Calculated properties

| compound | space group | system | theory | remark | result | lab value |
|---|---|---|---|---|---|---|
| Y-124 (Cu4YBa2O8) | - | - | PBEsol, at 300 K with vibrations, on the crystal relaxed again in that | - | volume 13 Å³ per atom | volume 13.42 Å³/atom (11 K, diffraction) |
| β-FeNaO2 | - | - | r2SCANh | - | calculated least direct gap 4.11 eV | - |
| CdI2-type TiTe2 | - | - | HSE06, corrected for spin-orbit coupling | - | calculated band gap 0.0 eV | band gap 0 eV (metallic, no gap) |
| B1 HfN | - | - | hybrid DFT (HSE06) | - | volume 11 Å³ per atom | volume 11.53 Å³/atom (diffraction) |
| TaAgO3 | R3c | - | r2SCAN, corrected for spin-orbit coupling | - | formation energy -2.2 eV per atom | - |
| rock-salt NbC | Fm-3m | - | DFT (r2SCAN) | - | volume 11 Å³ per atom | volume 11.16 Å³/atom (diffraction) |
| rock-salt NaBr | Fm-3m | on the r2SCAN+rVV10 structure | HSE06 with spin-orbit coupling | - | calculated band gap 5.3 eV | band gap 7.5 eV (NaCl structure) |
| FeBaF4 | Cmc21 | structure relaxed with r2SCAN+D3 | hybrid DFT (HSE06) | on the structure from r²SCAN+D3 | electronic permittivity 2.39 | - |
| EuKSiS4 | P21 | - | RPBE | - | volume 29 Å³ per atom | volume 24.64 Å³/atom (170 K, diffraction) |
| pyrite-type MnSe2 | Pa-3 | using the r²SCAN-relaxed structure | hybrid DFT (HSE06) | - | calculated band gap 1.6 eV | - |
| T′-CuNd2O4 | I4/mmm | - | r2SCAN0 | - | volume 14 Å³ per atom | volume 13.57 Å³/atom (293 K, diffraction) |
| GaLiO2 | Pna21 | - | HSEsol | - | bulk modulus 98 GPa | - |
| Ti2GeC MAX phase | P63/mmc | - | HSE06+D3 | - | bulk modulus 194 GPa | bulk modulus 211 GPa (298 K, compression) |
| rutile TiO2 | - | - | B3LYP | - | calculated band gap 3.7 eV | band gap 3.0 eV (rutile) |
| rock-salt RbBr | - | - | optB86b-vdW | without LO-TO splitting | highest zone-center phonon frequency 93 cm⁻¹ | RbBr (Fm-3m): highest zone-centre phonon 88 cm⁻¹ (film, far-infrared transmission) |
| chalcopyrite InLiTe2 | I-42d | - | PBE+D3 | - | volume 32 Å³ per atom | - |